Simulation summary

We ran r²SCAN+rVV10 on tetragonal Ag₂SbZn (I4/mmm, #139) and found that its total magnetic moment per atom is 0.00 μ_B/atom.

When triclinic NO₇Ta₂ (P1̄, #2) is calculated with r²SCAN+rVV10, the crystallographic density Dx is 6.54 g/cm³, the signed distance to the hull of all other phases (positive above) is 36 meV per atom and the cohesion energy is 6.37 eV atom⁻¹.

When Ba3Cu2Ga (P63/mmc) is calculated with r²SCAN, the crystallographic density Dx is 4.59 g/cm³, the signed distance to the hull of all other phases (positive above) is 91 meV per atom, the cohesion energy is 2.89 eV atom⁻¹ and the DOS at EF is 0.70 per eV per atom.

We ran r²SCAN+rVV10 on rhombohedral Te₃W₂ (R3̄, #148) and found that its total magnetic moment per atom is 0.00 μ_B/atom.

When triclinic Cu₅Pd₇Rb₈S₁₆ (P1̄, #2) is calculated with r²SCAN+rVV10 (remark: the magnetic order is undecided), the total magnetic moment per atom is 0.03 μ_B/atom.

We ran r²SCAN on rhombohedral AlCaGe₃ (R3̄m, #166) and found that its formation enthalpy is -0.37 eV atom⁻¹.

We ran derived from diffusion Monte Carlo on cohesion (with LDA's fixed nodes) and from the RPA on formation and cohesion (on r²SCAN's orbitals) on orthorhombic boron subarsenide (Cmcm, #63) and found that its RPA underbinding in the cohesive energy is 0.38 eV atom⁻¹.

When trigonal Ge₂MgMnO₆ (P3̄m1, #164) is calculated with r²SCAN+U, the crystallographic density Dx is 4.96 g/cm³ and the signed distance to the hull of all other phases (positive above) is 175 meV per atom.

When Ba4TiIr2O12 (R-3m) is calculated with PBE0 (remark: the magnetic order is undecided), the largest local moment is 1.05 μB, the net magnetization is 0.00 T and the energy gain of the FM state over the most stable alternative spin configuration is -40 meV per magnetic atom.

When cubic ordered CsGe₀.₅Si₀.₅ (P23, #195) is calculated with r²SCAN, the formation enthalpy is -0.24 eV atom⁻¹.

When trigonal barium digermanide (P3̄m1, #164) is calculated with r²SCAN, the total magnetic moment per atom is 0.00 μ_B/atom.

When tetragonal calcium sulphate (I4̄, #82) is calculated with r²SCAN, the mean atomic volume is 24.5 A^3/atom. Experimentally, CaSO4 (Cmcm) has a volume of 12.63 Å³/atom (diffraction).

We ran DD-r²SCANH with spin-orbit coupling on monoclinic ordered Th₅Hf₂.₅Ti₀.₅O₁₆ (P2, #3) and found that its theoretical bandgap energy is 5.92 eV.

When monoclinic cupric fluoride (P2₁/c, #14) is calculated with r²SCAN, the formation enthalpy is -1.83 eV atom⁻¹. Experimentally, it has a formation enthalpy of -543 kJ/mol (298 K).

When monoclinic BN₂Ti (C2/c, #15) is calculated with r²SCAN, the crystallographic density Dx is 3.91 g/cm³, the signed distance to the hull of all other phases (positive above) is 524 meV per atom, the cohesion energy is 6.25 eV atom⁻¹ and the DOS at EF is 0.19 per eV per atom.

We ran r²SCAN on monoclinic Co₁₂Mn₂P₇ (P2₁/m, #11) and found that its mean atomic volume is 11.0 A^3/atom.